Calculations on RuCoAl2 (space group Fm-3m) (-2.4% uniaxial strain along [111], other dimensions held) with PET-OMat-S (machine-learned potential) yield an elastic strain energy of 8.433 meV/atom and a σ (uniaxial, tension positive) of -9.255 GPa.

Calculations on rutile nickelous fluoride (space group P4$_{2}$/mnm) with DFT-PBEsol yield a cell length a of 4.634 angstrom, a c lattice constant of 3.039 angstrom, a density of 4.920 g cm⁻³, a mean nearest-neighbor separation of 1.983 angstrom, a shortest F nearest-neighbour distance of 1.983 angstrom and a maximum first-shell bond length around fluorine of 1.995 angstrom. When it is measured, a = 4.65, c = 3.08 Å (rutile) and the density is 4.7 g/cm³ (298 K).

With DFT-PBEsol, we obtain for Fe2CoPtNi4 (space group Pmmm) a volume of 11.3 A^3/atom.

Calculations on CoPtNi$_{2}$Al$_{4}$ (space group I4/mmm) ((001)-plane biaxial strain: -1.5%, cell clamped out of plane) with DFT-PBEsol yield a DOS within ~0.2 eV of E$_{F}$ of 0.531 states/eV per atom, a spin polarisation near the Fermi level of -21.86 % and a largest local magnetic moment (spin contribution) of 0.656 μB.

With PBE+U, we obtain for VTa2NbO8 (space group Pmmm) a DOS within ~0.4 eV of E$_{F}$ of 0.313 states/eV per atom, a spin polarisation near the Fermi level of 9.58 % and a largest local magnetic moment (spin contribution) of 1.873 μB.

With DFT-PBEsol, we obtain for TiTaC$_{2}$ (space group R$\bar{3}$m) (using the HfTaC$_{2}$ cell parameters) a DOS within ~0.2 eV of E$_{F}$ of 0.331 states/eV per atom and a Fermi velocity averaged over the Fermi surface of 6.227 10⁵ m/s.

With DFT-PBEsol, we obtain for HfTi$_{2}$TaO$_{8}$ (space group Cmmm) a theoretical energy band gap of 0.00 eV.

With DFT-PBE, we obtain for Mn$_{2}$PBr (space group Cm) (uniaxial [100] strain of -2%) a DOS within ~0.4 eV of E$_{F}$ of 0.413 states/eV per atom, a largest local magnetic moment (spin contribution) of 3.632 μB, an elastic strain energy of 1.493 meV/atom and a σ (uniaxial, tension positive) of -1.090 GPa.

With DFT-PBEsol, we obtain for TiRu$_{3}$O$_{8}$ (space group P2/m) a ΔH$_{f}$ of -1.57 eV atom⁻¹.

Calculations on Mg$_{4}$Bi$_{2}$Se (space group P4/mmm) with PET-OMat-S (machine-learned potential) (remark: without LO-TO splitting) yield a maximum zone-center phonon frequency (no LO-TO splitting) of 268 cm-1.

With LDA+U, we obtain for an isolated sheet of SbTaC$_{2}$ (remark: doubtful) a VBM depth below vacuum of 6.38 eV.

Calculations on rhombohedral moly disulfide (under 4 GPa pressure) with PBE+D3(BJ) yield a cell length a of 3.122 angstrom, a c lattice constant of 17.21 angstrom, a density of 5.488 g cm⁻³, a mean nearest-neighbor separation of 2.386 angstrom, a shortest Mo nearest-neighbour distance of 2.385 angstrom and a maximum first-shell bond length around molybdenum of 2.387 angstrom. In the lab, MoS2 (3R, R3m) at ambient pressure shows a density of 5.0098 g/cm³ (single crystal). In the lab, MoS2 (molybdenite-3R, R3m) at ambient pressure shows a = 3.16, c = 18.45 Å.

With DFT (LDA), we obtain for AlB$_{5}$N$_{6}$ (space group Cm) (under 8 GPa pressure) a volume of 6.3 A^3/atom.

Calculations on In$_{3}$GaAlP$_{5}$ (space group Cm) with SevenNet-l3i5 (machine-learned potential) (remark: without LO-TO splitting) yield a maximum zone-center phonon frequency (no LO-TO splitting) of 404 cm-1.

With DFT-r2SCAN, we obtain for HfTiO4 (space group Pmc21) (+0.75% biaxial strain in the (100) plane) an electron effective mass m* of 1.62 m₀.

Calculations on Cd2SSe (space group P-4m2) (+4.5% biaxial strain in the (001) plane, other dimensions held) with BLYP yield a theoretical energy band gap of 0.52 eV.

Calculations on Co2BO3F (space group Pnma) with PBE+U yield a volume of 10.3 A^3/atom.

With DFT-r2SCAN, we obtain for CoAl$_{3}$ (space group Pm$\bar{3}$m) (uniaxial [111] strain of -3%) a volume of 13.1 A^3/atom.

Calculations on ZnAl$_{2}$ZrN$_{4}$ (space group Pm) (under 3 GPa pressure) with DFT-PBEsol yield a volume of 11.7 A^3/atom.

With PET-OMat-S (machine-learned potential), we obtain for Al5PAs4 (space group R3m) a G$_{Hill}$ of 40.98 GPa, a modulus of elasticity (Hill average) of 102.9 GPa, a stiffness matrix element C11 of 131.8 GPa, a stiffness matrix element C12 of 43.26 GPa, a stiffness matrix element C13 of 34.58 GPa and a stiffness matrix element C33 of 141.6 GPa.

With DFT-r2SCAN, we obtain for SnCdSi$_{2}$O$_{6}$ (space group C2/c) a theoretical energy band gap of 3.41 eV.

With DFT-r2SCAN, we obtain for ordered Ge$_{0.75}$Si$_{0.25}$O$_{2}$ (space group P2) (-1% isotropic strain within the (001) plane) a cell length a of 4.211 angstrom, a unit-cell edge length b of 5.210 angstrom, a c lattice constant of 4.737 angstrom, a density of 5.976 g cm⁻³, a mean nearest-neighbor separation of 1.813 angstrom and a shortest Ge nearest-neighbour distance of 1.841 angstrom.

With PBEsol+D3(BJ), we obtain for ordered HgSe$_{0.5}$Te$_{0.5}$ (space group R3m) (remark: doubtful: it includes the strain energy of another functional's geometry) a ΔH$_{f}$ of -0.06 eV atom⁻¹.

With DFT (LDA), we obtain for ordered Cd$_{0.5}$Zn$_{0.5}$O (space group Pmc2$_{1}$) (ordering with P1 symmetry, 67% of pairs unlike) (remark: doubtful: it includes the strain energy of another functional's geometry) a ΔH$_{f}$ of -1.41 eV atom⁻¹.

With DFT-HSE06, we obtain for La$_{2}$ScAlO$_{6}$ (space group I4/m) (+2% isotropic strain within the (001) plane) a theoretical energy band gap of 5.09 eV.

Calculations on B$_{4}$N$_{3}$As (space group Pmm2) with vdW-DF-cx yield a theoretical energy band gap of 0.22 eV.

Calculations on InGaO2 (space group Cmmm) with SevenNet-l3i5 (machine-learned potential) yield a volume of 20.1 A^3/atom.

With r2SCAN+rVV10, we obtain for Ba2CoMoO6 (space group Fm-3m) a total magnetic moment per atom of 0.30 Bohr magnetons per atom.

Calculations on NaAg (space group Fd$\bar{3}$m) with SevenNet-l3i5 (machine-learned potential) yield a ΔH$_{f}$ of -0.05 eV atom⁻¹.

With AM05, we obtain for Nb2O5 (space group Pmmn) (+2% uniaxial strain along [001]) a theoretical minimum vertical band gap of 3.047 eV. When unstrained Nb2O5 (orthorhombic, Pbam) is measured, the band gap is 3.5 eV.

Calculations on rock-salt indium mononitride (space group Fm$\bar{3}$m) with DFT-r2SCAN yield a volume of 12.7 A^3/atom. In experiments on InN (P63mc), the volume is 15.39 Å³/atom (diffraction).

Calculations on Li$_{4}$ZnGeO$_{4}$ (space group C2/m) with MACE-MPA-0 (machine-learned potential) yield a lowest Γ-point phonon frequency excluding acoustic modes (imaginary reported as negative) of -185.4 cm-1.